Computed values

rhombohedral Bi2Te3 (space group R-3m), no spin / rev-vdW-DF2 / V/N: 34.9 Å³/atom; vs experiment: Bi2Te3 (R-3m): volume = 33.87 Å³/atom (diffraction)
MoAlGe (space group Fdd2, No. 43) / r2SCAN meta-GGA / modulus of rigidity: 108 GPa / Young's modulus: 269 GPa
RbH3P2O6 (space group P-1) / r2SCAN+rVV10 / V/N: 12.8 Å³/atom
TaNbTe4 (space group P1, No. 1) / r2SCAN+rVV10 / modulus of rigidity: 26 GPa / Young's modulus: 64 GPa
Rh7Pt (space group Fm-3m, No. 225) / r2SCAN meta-GGA / total magnetic moment per atom: 0.00 μB per atom
Fe4Al3 (space group P1, No. 1) / r2SCAN meta-GGA / mass per unit volume: 5.70 g/cm³ / decomposition energy (negative if stable): 59 meV per atom / cohesion energy: 4.38 eV per atom / N(EF): 0.52 per eV per atom
Ca2SbH (space group Cmcm, No. 63) / r2SCAN meta-GGA / modulus of rigidity: 28 GPa / Young's modulus: 68 GPa
Cr4GeSe8 (space group F-43m) / r2SCAN meta-GGA / formation energy: -0.70 eV per atom
YNi2In (space group Pmma, No. 51) / revTPSS / modulus of rigidity: 53 GPa / Young's modulus: 135 GPa
silver hexafluoroaluminate (space group C2/m, No. 12) / r2SCAN+rVV10 / bulk modulus: 82 GPa
pyrochlore Lu2Mn2O7 / HSE06 hybrid DFT / computed band-gap energy: 2.79 eV
Zr2N2S (space group P6_3/mmc, No. 194) / diffusion Monte Carlo on cohesion (with LDA's fixed nodes, against r2SCAN) / ΔE_coh (DMC − DFT): 0.17 eV per atom
Mg2Ni7 (space group C2/m), (110) surface / GGA-PBEsol / E_surf: 2.02 J/m^2
yttrium orthoborate (space group Pnma, No. 62), (1 0 1)-oriented surface / r2SCAN meta-GGA / E_surf: 0.93 J/m^2
Li5SbO5 (space group C2/m) / HSE06 hybrid DFT / computed smallest direct band-gap energy Eg,dir: 5.31 eV
Y3Ag2 (space group P4/mbm, No. 127), treated as non-magnetic / r2SCAN meta-GGA / mass per unit volume: 6.13 g/cm³ / cohesion energy: 3.83 eV per atom / N(EF): 1.638 per eV per atom
FeCo2B (space group Pnma, No. 62) / r2SCAN meta-GGA / bulk modulus: 233 GPa
Fe5CoGa2 (space group P-4m2) / r2SCAN meta-GGA / mass per unit volume: 8.29 g/cm³ / decomposition energy (negative if stable): 55 meV per atom / cohesion energy: 4.32 eV per atom / N(EF): 0.66 per eV per atom
Mn3Co4Ga (space group R-3m, No. 166) / r2SCAN meta-GGA / modulus of rigidity: 107 GPa / Young's modulus: 267 GPa
Ba6Pd3Au (space group P2_1/m, No. 11) / r2SCAN meta-GGA / V/N: 38.6 Å³/atom
In2GeTe4 (space group I-4, No. 82) / HSEsol / total magnetic moment per atom: 0.00 μB per atom
MnFe4 (space group Fmmm, No. 69), (1 0 1)-oriented surface / r2SCAN meta-GGA / vacuum work function: 3.73 eV
dreyerite (bismuth orthovanadate) / HSE06 hybrid DFT / formation energy: -1.97 eV per atom
Ca5Ac2 (space group I4/mmm), (105) surface / r2SCAN meta-GGA / E_surf: 0.57 J/m^2
magnesium gallium sulfide (space group I-4, No. 82) / r2SCAN+rVV10 / bulk modulus: 46 GPa
Hf3Cu4 (space group I4/mmm, No. 139), (1 1 2)-oriented surface / r2SCAN meta-GGA / E_surf: 2.00 J/m^2
La2Zn2Cl (space group R-3m, No. 166) / r2SCAN meta-GGA / V/N: 24.6 Å³/atom
LiMnH3 (space group Pmmn, No. 59) / the RPA on a reaction (on r2SCAN's orbitals) / mean ΔE_RPA for complete H2 loss: 0.54 eV per molecule
V3C (space group P6_322, No. 182), (30-31)-oriented surface / r2SCAN meta-GGA / E_surf: 3.01 J/m^2
Li5TlCl8 (space group Cmmm, No. 65) / r2SCAN meta-GGA / formation energy: -1.72 eV per atom
Ni9Si2Sb (space group P4/mmm, No. 123) / derived from the RPA on the volume (on r2SCAN's orbitals) / ρ_RPA: 8.53 g/cm³
La2TcN3 (space group Immm, No. 71) / r2SCAN meta-GGA / mass per unit volume: 7.42 g/cm³ / decomposition energy (negative if stable): 17 meV per atom / cohesion energy: 5.94 eV per atom / N(EF): 0.19 per eV per atom